Q: What does DFT-PBE give for Sr2NbTiO6 (space group P4/mmm) (at 12 gigapascals)?
A: The volume is 12.2 Å³/atom.

Task: estimate the PBE+D3(BJ) result for CdIn2SnO4 (space group P-3m1).
Answer: volume 17.2 Å³/atom

Q: What does DFT (r2SCAN) give for ordered In1.5Al0.5BN3 (space group Cm)?
A: The volume is 11.1 Å³/atom.

Task: estimate the DFT-PBEsol result for BaMoO2S (space group P4/mmm).
Answer: volume 15.9 Å³/atom

Task: estimate the DFT (r2SCAN) result for tetragonal BaTiO3 (space group P4mm) (-1% uniaxial strain along [100]).
Answer: energy relative to the unstrained cell 0.993 meV/atom and uniaxial stress, positive in tension -2.360 GPa

Q: What does DFT-PBEsol give for CoZnTe2 (space group P-3m1) (-1.5% uniaxial deformation along [11-20])?
A: The volume is 19.6 Å³/atom.

Q: What does PBE0 give for MnRh2O4 (space group Fd-3m) (under +6.75% shear between [001] and [110])?
A: The computed smallest direct gap is 3.506 eV.

Task: estimate the HSE06@PBE result for ordered Hg0.25Cd0.75S (space group Pm) (at 4.5 gigapascals).
Answer: computed band gap 1.76 eV

Q: What does revPBE+SOC give for WRe (space group Pm-3m) (at 16 gigapascals)?
A: The density of states within about 0.2 eV of the Fermi level is 0.775 states/eV per atom and the mean Fermi velocity is 6.344 10⁵ m/s.

Task: estimate the revPBE+D3(BJ) result for MgCd3S2Se2 (space group Amm2) (+1.2% biaxial strain in the (010) plane).
Answer: hole mass (harmonic mean over directions) 0.335 m_e

Q: What does MACE-MPA-0 (machine-learned potential) give for SrPbCrNbO6 (space group F-43m)?
A: The lowest optical phonon at the zone centre (negative if imaginary) is -122.0 cm⁻¹.

Task: estimate the PET-MAD-S 1.6 (machine-learned potential) result for 2H-SiC.
Answer: energy relative to the R3m structure 10.83 meV/atom

Q: What does DFT (LDA) give for Zn2NCl (space group P3m1)?
A: The shear modulus (Hill average) is 21.81 GPa, the Young's modulus (Hill average) is 59.08 GPa, the elastic constant C11 is 157.1 GPa, the elastic constant C12 is 82.11 GPa and the elastic constant C13 is 24.24 GPa.

Q: What does DFT-PBE give for In3NPAs (space group P3m1)?
A: The density of states within about 0.2 eV of the Fermi level is 0.119 states/eV per atom.

Q: What does MACE-MPA-0 (machine-learned potential) give for TiSiN (space group I41md) (+1.6% biaxial strain in (001), no Poisson relaxation)?
A: The energy relative to the unstrained cell is 5.795 meV/atom and the mean in-plane stress, positive in tension is 4.870 GPa.

Task: estimate the DFT-PBEsol result for ScAg4 (space group I4/m) (at 6 gigapascals).
Answer: computed band gap 0.00 eV

Task: estimate the HSE06@PBE result for Cd2HgS2Se (space group Imm2).
Answer: computed band gap 1.13 eV

Q: What does PET-OMAD-S (machine-learned potential) give for InGa2P3 (space group R3)?
A: The volume is 21.8 Å³/atom.

Q: What does vdW-DF-cx give for ordered Sn0.25Ge0.75 (space group P3m1) (+1.5% biaxial strain parallel to (11-20))?
A: The volume is 27.3 Å³/atom.

Q: What does PET-OMat-S (machine-learned potential) give for CrVO4-type PVO4 (space group Cmcm) (remark: not the ground state)?
A: The volume is 11.3 Å³/atom.
In the lab, PVO4 (Cmcm) shows a volume of 10.65 Å³/atom (diffraction).

Task: estimate the DFT-PBEsol result for NiFe (space group Pmmn) (+2% biaxial strain parallel to (001)) (remark: doubtful).
Answer: energy relative to the unstrained cell 9.495 meV/atom

Task: estimate the MS2 result for diamond cubic Sn.
Answer: volume 34.7 Å³/atom
Measurements on Sn (Fd-3m) find a volume of 34.19 Å³/atom (diffraction).

Task: estimate the PET-OMAD-S+D3(BJ) (machine-learned potential) result for HYO2 (space group Pnma).
Answer: volume 11.5 Å³/atom

Q: What does AM05 give for ordered Ta0.4Nb0.6P (space group R-3m)?
A: The computed band gap is 0.00 eV.